Calculated properties

Compound, Space group, Functional, Volume [Å³/atom], lab value
Mg3SeTe2, "P3m1, #156", DFT (LDA), 30.5, -
Mo, "Im-3m, #229", DFT-PBE, 15.8, volume 15.59 Å³/atom (diffraction)